First-principles data

Ba₄CuFe₃O₁₂ (Im3̄m); r2SCAN+U; maximum on-site magnetic moment: 3.38 μB; μ_0M: 0.48 T; magnitude of the spin polarization at the Fermi level: 27 %; energetic preference for ferromagnetism over the lowest-lying alternative ordering: 34 meV per magnetic atom
PbLa₂Se₄ (I4̄2d); r2SCAN+rVV10; mass density: 7.04 g/cm^3; ΔE vs. competing phases: 9 meV/atom; cohesive energy: 5.06 eV per atom
Ti3ZnAl6 (Cmmm), no spin; r2SCAN meta-GGA; formation energy: -0.4 eV per atom
Na₂AuAs (Cmcm); r2SCAN meta-GGA; formation energy: -0.6 eV per atom
umangite (Cu₃Se₂); GGA-PBE; mass density: 6.49 g/cm^3; ΔE vs. competing phases: -26 meV/atom; cohesive energy: 3.29 eV per atom; Fermi-level density of states: 1.14 per eV per atom; vs measured: density = 6.604 g/cm³ (umangite, X-ray density)
Sb2TeSe2 (R-3m); HSE06 hybrid DFT; theoretical smallest direct gap: 0.60 eV
KMgH3 (Pm-3m); GW (G0W0@r2SCAN); theoretical VBM–CBM gap: 5.2 eV
PbFe₂O₄ (P1); r2SCAN+U; mass density: 5.41 g/cm^3; ΔE vs. competing phases: 79 meV/atom
LaMgPd₂ (Fm3̄m); GGA-PBE; formation energy: -0.7 eV per atom
BaSi3P2Se4 (C2); r2SCAN+rVV10; mass density: 4.04 g/cm^3; ΔE vs. competing phases: 26 meV/atom; cohesive energy: 4.24 eV per atom
CaPb2F6 (I4/mmm); HSE06 hybrid DFT; theoretical smallest direct gap: 6.09 eV
CsAlS₂ (Fddd); GGA-PBE; V/N: 33 Å^3/atom
LaPtBi (P6̄2m), non-spin-polarized; GGA-PBE; V/N: 26 Å^3/atom
ZrAl3-type Pd3Tl (I4/mmm); r2SCAN meta-GGA; elastic shear modulus: 46 GPa; Young's modulus of elasticity: 126 GPa
LiAlO2 (P63/mmc); r2SCAN meta-GGA; V/N: 8 Å^3/atom; vs measured: LiAlO2 (P41212): volume = 10.52 Å³/atom (diffraction)
FrCs₂AgAt₄ (Cm); r2SCAN+rVV10; mass density: 6.09 g/cm^3; ΔE vs. competing phases: 46 meV/atom
NaBeP (P4/nmm); HSE06 hybrid DFT; theoretical VBM–CBM gap: 2.2 eV
Ta4Mo5 (P-3m1); r2SCAN meta-GGA; net spin moment: 0.0 μB per atom
BaFe₂O₄ (P2₁); r2SCAN+U; mass density: 4.29 g/cm^3; ΔE vs. competing phases: 54 meV/atom; vs measured: BaFe2O4 (hexagonal, P63/mmc): density = 4.78 g/cm³ (298 K, X-ray)
K₂MgPdF₆ (Pmma); r2SCAN meta-GGA; theoretical VBM–CBM gap: 2.0 eV
BaSbO₃ (Fm3̄m); r2SCAN meta-GGA; V/N: 15 Å^3/atom
RbRhTe₃ (P6₃/mmc); r2SCAN+rVV10; formation energy: -0.5 eV per atom
Ba₂Sn (Pnma); GGA-PBE; V/N: 45 Å^3/atom
YIrPtGa2 (P4/nmm), no spin; GGA-PBE; V/N: 18 Å^3/atom